Simulation summary

## AuFe in R-3m, spins alternating (10-11) planes
DFT (PBEsol) results
volume: 14.5 Å³/atom

## ordered CuZn0.5Cd0.5GaS3 in P1, -2.4% biaxial strain in the (001) plane
PET-OMAD-S (machine-learned potential) results
volume: 18.8 Å³/atom

## Hf3ZrFe8 in R3m
DFT (PBEsol) results
volume: 13.6 Å³/atom

## NiCaF6 in R-3
DFT (LDA) results
volume: 11.6 Å³/atom

## SnHg3Pb2S6 in P3m1
DFT (r2SCAN) results
volume: 23.3 Å³/atom

## RuInF6 in R-3m
DFT (LDA) results
remark: not the ground state; doubtful
volume: 11.9 Å³/atom

## Cd5HgS3Te3 in Cm, -0.8% biaxial strain in the (001) plane
hybrid DFT (HSE06) results
volume: 30.0 Å³/atom

## V4GaS8 in F-43m, -1.5% biaxial strain in the (001) plane
DFT (PBEsol) results
volume: 16.2 Å³/atom
experiment: unstrained V4GaS8 (F-43m): volume 17.34 Å³/atom (diffraction)